Computed values

When titanium oxide (TiO2) (space group P3221) (on the lattice of SnO2) is calculated with HSE03, the calculated VBM–CBM gap is 4.92 eV. In the lab, unstrained TiO2 (anatase, I41/amd) shows a band gap of 3.3 eV (powder, UV-vis diffuse reflectance). When rutile O2Sn (space group P42/mnm) (+1% uniaxial strain along [100]) is calculated with GGA-PBEsol, the mean atomic volume is 12.2 A^3/atom. As measured, unstrained O2Sn (P42/mnm) has a volume of 11.91 Å³/atom (diffraction). We ran GGA-PBEsol on C2CrMoTe2 (space group P2/m) and found that its DOS within ~0.2 eV of E_F is 0.451 states/eV per atom. We ran AM05 on YScNb2O8 (space group P1) and found that its calculated VBM–CBM gap is 2.69 eV. When Ge3Si3N8 (space group R-3m) is calculated with HSE06@PBE, the calculated VBM–CBM gap is 3.79 eV. We ran GGA-PBEsol on Ba2TiMoO6 (space group P4/mmm) (-1.2% uniaxial strain along [110]) and found that its DOS within ~0.2 eV of E_F is 0.251 states/eV per atom, its strain energy E_s is 1.739 meV atom⁻¹ and its uniaxial stress (+ tensile, − compressive) is -3.394 GPa. We ran r2SCAN+D3(BJ) on Mo2S7SeW2 (space group Pm) (-1.6% biaxial strain in the (001) plane) and found that its a is 5.428 Å, its b-axis length is 3.134 Å, its c lattice constant is 12.54 Å, its calculated density is 6.716 g/cm³, its mean nearest-neighbour (NN) spacing is 2.400 Å and its minimum first-shell distance around S is 2.385 Å. We ran PET-OMat-S (machine-learned potential) on BaIK3Se2 (space group P4/mmm) (remark: without LO-TO splitting) and found that its highest phonon wavenumber at q = 0 (without LO–TO splitting) is 142 cm-1. When Cd5HgS5Se (space group P31m) is calculated with r²SCAN, the mean atomic volume is 26.0 A^3/atom. We ran PET-OMat-S (machine-learned potential) on gallium aluminum nitride (GaAlN2) (space group Pmn21) (-2.4% uniaxial strain along [100]) and found that its strain energy E_s is 6.544 meV atom⁻¹ and its uniaxial stress (+ tensile, − compressive) is -7.794 GPa. We ran GGA-PBEsol on calcium titanium platinum oxide (Ca2TiPtO6) (space group C2/m) (+0.5% biaxial strain in the (010) plane) and found that its directional harmonic mean hole mass ⟨1/m_h*⟩⁻¹ is 2.836 m_0, its strain energy E_s is 0.543 meV atom⁻¹ and its mean in-plane stress σ_∥ (positive = tensile) is 1.945 GPa. We ran PW91 on Br8FNTl12 (space group P4/m) (remark: doubtful: it includes the strain energy of another functional's geometry) and found that its E_f is -0.74 eV/atom. When calcium cobalt oxide (CaCo2O3) (space group Pmmn) is calculated with r²SCAN, the largest local magnetic moment (spin contribution) is 2.540 μ_B. When trigonal Te (at 8 GPa) is calculated with PBE+D3(BJ), the volumetric strain is -15.45 %. We ran GGA-PBEsol on a 2D slab of tantalum tungsten sulfide (TaWS4) (+4.5% biaxial strain in its plane) and found that its work function φ is 6.01 eV. When TiTa (space group Cmmm) is calculated with GGA-PBE, the lowest zone-centre optic mode frequency (negative when imaginary) is -38.63 cm-1.